DFT results

In experiments on Ti (P63/mmc), the longitudinal speed of sound is 6.16 km/s (polycrystal). In experiments on Ti (hcp, P63/mmc), the transverse speed of sound is 3092 m/s (polycrystal). In experiments on Ti (phase not stated), the Debye temperature is 420 K (mostly from low-temperature calorimetry). We ran GFN1-xTB (tight binding) on fcc Ti and found that its polycrystalline longitudinal sound velocity is 7.366 km/s, its S-wave velocity of the polycrystalline material is 3.769 km/s and its Debye temperature (elastic) is 476.7 K.
We ran PET-OMat-S (machine-learned potential) on Ti4CN3 (No. 221) and found that its polycrystalline longitudinal sound velocity is 9.751 km/s, its S-wave velocity of the polycrystalline material is 5.774 km/s and its Debye temperature (elastic) is 891.4 K.
We ran PET-OMat-S (machine-learned potential) on SnS2 (No. 205) and found that its polycrystalline longitudinal sound velocity is 4.650 km/s, its S-wave velocity of the polycrystalline material is 2.170 km/s and its Debye temperature (elastic) is 260.3 K.
When LiTaRu2 (No. 225) (same cell size and shape as LiWRu2) is calculated with MACE-MPA-0 (machine-learned potential), the polycrystalline longitudinal sound velocity is 5.347 km/s, the S-wave velocity of the polycrystalline material is 2.739 km/s and the Debye temperature (elastic) is 380.9 K.
When Mo2Co (No. 225) is calculated with EAM (force field) (remark: doubtful: the cell is unstable against strain in DFT), the polycrystalline longitudinal sound velocity is 5.088 km/s, the S-wave velocity of the polycrystalline material is 2.149 km/s and the Debye temperature (elastic) is 280.7 K.
When CdZnIn4O8 (No. 216) is calculated with MACE-MPA-0 (machine-learned potential), the polycrystalline longitudinal sound velocity is 5.476 km/s, the S-wave velocity of the polycrystalline material is 2.747 km/s and the Debye temperature (elastic) is 381.9 K.
We ran MACE-MPA-0 (machine-learned potential) on full-Heusler VFe2Al and found that its polycrystalline longitudinal sound velocity is 7.660 km/s, its S-wave velocity of the polycrystalline material is 4.394 km/s and its Debye temperature (elastic) is 639.6 K.
When Ba2TaTiO6 (No. 225) is calculated with MACE-MPA-0 (machine-learned potential), the polycrystalline longitudinal sound velocity is 6.100 km/s, the S-wave velocity of the polycrystalline material is 3.464 km/s and the Debye temperature (elastic) is 478.6 K.
When Ba3SiO (No. 221) is calculated with SevenNet-0 (machine-learned potential), the polycrystalline longitudinal sound velocity is 3.634 km/s, the S-wave velocity of the polycrystalline material is 1.808 km/s and the Debye temperature (elastic) is 189.2 K.
As measured, Cu2Se (Fm-3m) has a Debye temperature of 235 K (α). When cubic Cu2Se (No. 225) is calculated with PET-OMat-S (machine-learned potential), the polycrystalline longitudinal sound velocity is 3.618 km/s, the S-wave velocity of the polycrystalline material is 0.942 km/s and the Debye temperature (elastic) is 125.8 K.
We ran PET-OMat-S (machine-learned potential) on V6PtSi (Pm-3) and found that its polycrystalline longitudinal sound velocity is 6.208 km/s, its S-wave velocity of the polycrystalline material is 3.332 km/s and its Debye temperature (elastic) is 466.1 K.
We ran CHGNet 0.3.0 (machine-learned potential) on MgAg3 (No. 221) (same cell size and shape as MgPd3) and found that its polycrystalline longitudinal sound velocity is 4.620 km/s, its S-wave velocity of the polycrystalline material is 1.880 km/s and its Debye temperature (elastic) is 253.1 K.
Measurements on KF (Fm-3m) find a longitudinal speed of sound of 4.618 km/s (rock salt, 295 K, Hill average of single-crystal constants, ultrasonic pulse), a transverse speed of sound of 2.587 km/s (298 K) and a Debye temperature of 336 K (cubic). When rock-salt KF is calculated with PET-OMAD-S (machine-learned potential), the polycrystalline longitudinal sound velocity is 4.628 km/s, the S-wave velocity of the polycrystalline material is 2.636 km/s and the Debye temperature (elastic) is 328.6 K.
When Ba4ZrSn3O12 (Im-3m) is calculated with rigid-ion Morse (force field), the polycrystalline longitudinal sound velocity is 6.424 km/s, the S-wave velocity of the polycrystalline material is 3.698 km/s and the Debye temperature (elastic) is 504.6 K.
When PtGe (orthorhombic MnP-type, Pnma) is measured, the Debye temperature is 274 K (ceramic, calorimetric, low-temperature specific heat fit below 6 K). When PtGe (No. 216) is calculated with PET-OMAD-S (machine-learned potential), the polycrystalline longitudinal sound velocity is 3.316 km/s, the S-wave velocity of the polycrystalline material is 0.379 km/s and the Debye temperature (elastic) is 46.63 K.
When ScTi3N4 (No. 221) is calculated with GFN1-xTB (tight binding), the polycrystalline longitudinal sound velocity is 7.263 km/s, the S-wave velocity of the polycrystalline material is 3.936 km/s and the Debye temperature (elastic) is 621.8 K.